| Formula | Symmetry | System | experiment | Method | Remark | Highest optical phonon frequency at Γ [cm-1] |
|---|---|---|---|---|---|---|
| tetragonal indium vanadate (InVO4) | No. 88 | using the ScVO4 cell parameters | unstrained InVO4 (Cmcm): highest zone-centre phonon = 918 cm⁻¹ (Raman) | r²SCAN+D3(BJ) | without LO-TO splitting | 866 |
| tetragonal LaEuPo2 | No. 123 | applied [001]–[100] shear of +1.5% | - | PBEsol | without LO-TO splitting | 132 |
| monoclinic ordered In2S2Te0.5Se0.5 | No. 12 | - | - | PBEsol | without LO-TO splitting | 302 |
| tetragonal FeCuN | No. 129 | under an applied pressure of 12 GPa | - | SevenNet-l3i5 (machine-learned potential) | without LO-TO splitting | 677 |
| cubic Be4Se3O | No. 215 | - | - | r2SCAN | without LO-TO splitting | 657 |
| tetragonal ordered In0.5Al0.5P | No. 115 | - | - | HSE06 | without LO-TO splitting | 435 |
| rhombohedral LiIrSe2 | No. 166 | using the LiIrS2 cell parameters | - | BEEF-vdW | doubtful: the result may have an error that comes from the set-up or the analysis; without LO-TO splitting | 308 |
| Zr3S2Se4 | P-3m1 | - | - | rVV10 | without LO-TO splitting | 308 |
| rhombohedral Zr3Bi2 | No. 166 | - | - | PBEsol | without LO-TO splitting | 208 |
| hexagonal pentacopper silicide (Cu5Si) | No. 189 | - | - | r2SCAN | without LO-TO splitting | 299 |
| orthorhombic ordered Ba0.5Sr0.5SbO2Cl | No. 38 | - | - | MACE-MPA-0+D3(BJ) (machine-learned potential) | without LO-TO splitting | 590 |
| tetragonal Sr4Zn | No. 87 | - | - | r2SCAN | without LO-TO splitting | 110 |